Simulation summary

Formula & Space group & Case & experiment & Theory & Remark & Result \\
\hline
MnMgAs$_{2}$ & R3m & - & - & PET-OMat-S (machine-learned potential) & - & formation energy 0.0 eV/atom \\
ordered W$_{0.5}$Mo$_{0.5}$N & P3m1 & - & - & GGA-PBEsol & - & volume 10 Å³/atom \\
orthorhombic perovskite TiBaO$_{3}$ & - & ε$_{biax}$ = -4.5% in the (010) plane & - & GGA-PBE & - & energy relative to the unstrained cell 57.14 meV/atom; mean in-plane stress, positive in tension -16.35 GPa \\
NbOS & Cmmm & - & - & WC & - & volume 15 Å³/atom \\
Pd$_{4}$PtFe$_{3}$ & P4/mmm & - & - & MACE-MPA-0 (machine-learned potential) & - & bulk modulus 181 GPa \\
Pd$_{3}$Co$_{5}$ & Pm & ε$_{biax}$ = +0.5% in the (100) plane & - & MEAM (force field) & - & energy relative to the unstrained cell 0.687 meV/atom; mean in-plane stress, positive in tension 1.737 GPa \\
TiSnSr$_{2}$O$_{6}$ & Fm$\bar{3}$m & uniaxial strain ε = +2.4% along [110] & - & rigid-ion Morse (force field) & - & energy relative to the unstrained cell 5.281 meV/atom; uniaxial stress, positive in tension 5.478 GPa \\
NiAs-type CrSb & P6$_{3}$/mmc & ε$_{biax}$ = +3.6% in the (10$\bar{1}$0) plane & unstrained CrSb (P63/mmc): band gap = 0 eV (metallic, no gap) & GGA-PBEsol & - & calculated band gap 0.0 eV \\
MoHfN$_{2}$F$_{2}$ & P$\bar{4}$m2 & constrained to the HfZrN$_{2}$F$_{2}$ lattice & - & GGA-PBE & - & largest spin moment on one atom 1.491 μB \\
CsCl-type ZrCu & - & uniaxial strain ε = +1% along [110] & - & EAM (force field) & - & volume 17 Å³/atom \\
NiSBr & - & 2D sheet & - & HSE & doubtful: this k-mesh is coarse for a metal & work function 5.4 eV \\
PbYPSe & P4/mmm & - & - & MACE-MPA-0 (machine-learned potential) & - & elastic constant C44 21.28 GPa; Poisson's ratio (Hill average) 0.282; longitudinal speed of sound in a polycrystal 4.068 km/s; transverse speed of sound in a polycrystal 2.241 km/s; elastic Debye temperature 250.2 K \\
Ga$_{2}$Cd$_{3}$Ge$_{3}$C$_{2}$ & P$\bar{6}$m2 & at 3 GPa & - & GGA-PBEsol & - & volume 18 Å³/atom \\
MoW$_{2}$NbS$_{8}$ & P3m1 & - & - & GFN1-xTB (tight binding) & - & volume 17 Å³/atom \\
2H-WSe2 & P63/mmc & +1.2% biaxial strain in the (0001) plane & unstrained WSe2 (2H, P63/mmc): band gap = 1.2 eV & PBE+D3(BJ) & - & calculated band gap 0.9 eV \\
MoHfN$_{2}$ & Pnnm & - & - & GGA-PBE & - & density of states within about 0.2 eV of the Fermi level 0.429 states/eV per atom \\
Al$_{6}$P$_{5}$As & P3m1 & at 2 GPa & - & GGA-PBEsol & - & calculated band gap 1.1 eV \\
In$_{4}$Cu$_{3}$Ni$_{5}$ & P3m1 & - & - & LAK & - & calculated band gap 0.0 eV \\
ordered Sn$_{0.4375}$Ge$_{0.1875}$Si$_{0.375}$ & Pm & ε$_{biax}$ = +1.5% in the (010) plane & - & r²SCAN & - & longest distance from Ge to its first shell of neighbours 2.728 Å; strain normal to the (010) plane -0.905 % \\
ordered Zr$_{0.25}$Ti$_{0.75}$Si & Pm & ε$_{biax}$ = +1.2% in the (100) plane & - & GGA-PBE & - & lattice constant a 5.068 Å; lattice constant b 3.732 Å; lattice constant c 6.754 Å; density 4.514 g/cm³; mean distance to the nearest neighbour 2.532 Å; shortest distance from Si to its first shell of neighbours 2.431 Å \\
wurtzite BP & P6$_{3}$mc & at 2.5 GPa & - & DFT-LDA & - & change in volume -1.367 % \\
TaNb3Bi4 & Pmm2 & at 1.5 GPa & - & GGA-PBE & - & lattice constant a 3.837 Å; lattice constant b 3.845 Å; lattice constant c 12.45 Å; density 11.72 g/cm³; mean distance to the nearest neighbour 2.876 Å \\
Ti$_{2}$Hf$_{2}$CN & Pm & - & - & MS2 & - & density of states within about 0.2 eV of the Fermi level 0.528 states/eV per atom \\
RbCl & P6$_{3}$/mmc & - & RbCl (rock salt, Fm-3m): bulk modulus = 16.22 GPa (single crystal, from stiffness constants) & GGA-PBEsol & - & bulk modulus 13 GPa \\